Computed values

CsKNaSb (cesium potassium sodium antimonide) [P-3m1, #164]
functional: HSEsol
formation energy: -0.50 eV per atom

V2O5 (vanadium oxide) [C2/c, #15]
functional: r2SCAN+rVV10
formation energy: -2.46 eV per atom
experiment: V2O5 (Pmmn): formation enthalpy -2.296 eV/atom (powder, 298 K, standard enthalpy quoted from the CRC Handbook)

PtHfIrO6 (platinum hafnium iridium oxide) [Pmn2_1, #31]
functional: r2SCAN meta-GGA
formation energy: -1.76 eV per atom

ZnBeSe2 (zinc beryllium selenide) [I-42d, #122]
functional: r2SCAN meta-GGA
formation energy: -0.88 eV per atom

Ba2As [I-42d]
functional: r2SCAN meta-GGA
formation energy: -1.12 eV per atom

BaZn4O5 (barium zinc oxide) [Cmc2_1, #36]
functional: r2SCAN meta-GGA
formation energy: -1.83 eV per atom

Ag2Zn3SiAs4 [Pmma, #51]
functional: r2SCAN+rVV10
formation energy: -0.13 eV per atom

GaSnNO4 [Pmn2_1, #31]
functional: r2SCAN+rVV10
formation energy: -1.56 eV per atom

BaLa2Ge5 [Fdd2]
functional: HSE06 hybrid DFT
formation energy: -0.72 eV per atom

FeO (iron oxide) [Pnma, #62]
functional: r2SCAN+U
formation energy: -1.40 eV per atom
experiment: FeO (Fm-3m): formation enthalpy -266.9 kJ/mol, or -1.383 eV/atom

Pa2AsS [R-3m, #166]
functional: r2SCAN meta-GGA
formation energy: -1.48 eV per atom

Ag4WTe4 (silver tungsten telluride) [P-1, #2]
functional: r2SCAN+rVV10
formation energy: -0.05 eV per atom

Y3B2 [Pmma]
functional: r2SCAN meta-GGA
formation energy: -0.36 eV per atom

Li-Mg-Bi compound Li26MgBi9 [P6_3/mcm, #193]
functional: r2SCAN+rVV10
formation energy: -0.58 eV per atom

Nd2Tb4O8(O2) [P2/m, #10]
functional: r2SCAN+rVV10
formation energy: -3.60 eV per atom

LiHgAs (lithium mercury arsenide) [Pnma, #62]
functional: r2SCAN+rVV10
formation energy: -0.35 eV per atom

Co-In compound Co3In [P4/nmm, #129]
functional: r2SCAN meta-GGA
formation energy: 0.08 eV per atom

Ti8OsCu2Te (titanium osmium copper telluride) [Cmcm, #63]
functional: HSE06+D3
formation energy: -0.34 eV per atom

BaCo3N2 (barium cobalt nitride) [P-3m1, #164]
functional: DFT (PBEsol)
formation energy: -0.10 eV per atom

ZrNbO4 (zirconium niobium oxide) [P-1, #2]
functional: r2SCAN meta-GGA
formation energy: -3.22 eV per atom

Be3Sb2P4 [C2/m, #12]
functional: r2SCAN+rVV10
formation energy: -0.23 eV per atom

Fe8AsS7 [P4mm, #99]
functional: r2SCAN meta-GGA
formation energy: -0.45 eV per atom

CaCuO2 (calcium copper oxide) [I4_1/amd, #141]
functional: r2SCAN+U
formation energy: -2.00 eV per atom

BeCN2 [P63cm]
functional: r2SCAN meta-GGA
formation energy: -0.60 eV per atom